Computed values

monoclinic Ti2P2As3Br3 in Cm, using the Ti2P2As3I3 cell parameters by DFT (LDA) → D(E) averaged from about 0.2 eV below to about 0.2 eV above E_F 0.449 states/eV per atom
orthorhombic WAsBi in Pmn21 by DFT-PBEsol → D(E) averaged from about 0.2 eV below to about 0.2 eV above E_F 0.550 states/eV per atom
monoclinic Nb4TiCN4 in C2/m, +2% uniaxial deformation along [100] by DFT (r2SCAN) → D(E) averaged from about 0.2 eV below to about 0.2 eV above E_F 0.400 states/eV per atom, energy relative to the unstrained structure 4.226 meV/atom, applied uniaxial stress (σ > 0 for tension) 6.382 GPa
orthorhombic B3Sb2As in Imm2, (001)-plane biaxial strain: +1.5% by HSE06+D3(BJ) → computed E_gap 1.13 eV
hexagonal HfN in P63/mmc, +2.4% uniaxial deformation along [0001] by revPBE (remark: doubtful) → ⟨v_F⟩ 4.967 10⁵ m/s
InY2AlN4 in P3m1, P3m1 order with 10% unlike pairs by DFT-PBEsol → crystallographic density D_x 5.081 g/cm^3, mean distance to the closest neighbouring atom 2.086 Å, a-axis lattice constant 3.568 Å, c 22.27 Å
full-Heusler CrRu2Al in Fm-3m by DFT-PBEsol (remark: not the ground state) → crystallographic density D_x 9.077 g/cm^3, mean distance to the closest neighbouring atom 2.556 Å, a-axis lattice constant 5.903 Å, average distance from the Ru site to its 8 nearest neighbors 2.556 Å
trigonal GeSn3O8 in P3 by DFT-PBEsol → computed smallest valence-to-conduction band gap at the same k-point 2.235 eV
trigonal GaInS2 in P-3m1 by DFT (LDA) → hole effective mass m_h* harmonically averaged over directions 0.269 m_0
monoclinic SiGe3O8 in C2 by DFT-PBEsol → cell volume per atom 14.7 Å³/atom
rhombohedral V2Zr2HfN5 in R-3m by PET-MAD-S 1.6 (machine-learned potential) → elastic stiffness coefficient c44 178.8 GPa, ν_H 0.266, polycrystalline longitudinal sound velocity 7.199 km/s, speed of sound (shear waves, polycrystal) 4.066 km/s, Debye temperature from elastic wave velocities 611.8 K
rock-salt YSb in Fm-3m by PET-OMat-S (machine-learned potential) → Voigt–Reuss–Hill shear modulus 31.30 GPa, polycrystalline Young's modulus (Hill) 79.81 GPa, elastic stiffness coefficient c11 138.7 GPa, elastic stiffness coefficient c12 19.32 GPa, elastic stiffness coefficient c44 19.70 GPa, ν_H 0.275
fcc Ni by DFT-PBEsol → maximum spin magnetic moment on a single atom 0.616 μ_B, speed of sound (shear waves, polycrystal) 3.354 km/s, Debye temperature from elastic wave velocities 511.3 K [experiment: ordered moment 0.6 μB (fcc, for Ni, 0 K, neutron diffraction), transverse speed of sound 2.96 km/s (293 K, isotropic solid), Debye temperature 450 K (face-centered cubic, calorimetric, low-temperature specific heat)]
L12 Cu3Ag in Pm-3m, +2% biaxial strain in the (001) plane, other dimensions held by EAM (force field) → minimum optical phonon frequency ω_min at the Γ point (imaginary modes negative) 113.4 cm^-1
hexagonal SnO in P63mc by DFT (r2SCAN) (remark: doubtful: it includes the strain energy of another functional's geometry) → relative energy E_rel (reference: Cmce structure) 411.6 meV/atom
tetragonal WRuO5 in I4mm by DFT-PBE → D(E) averaged from about 0.2 eV below to about 0.2 eV above E_F 0.718 states/eV per atom, maximum spin magnetic moment on a single atom 0.028 μ_B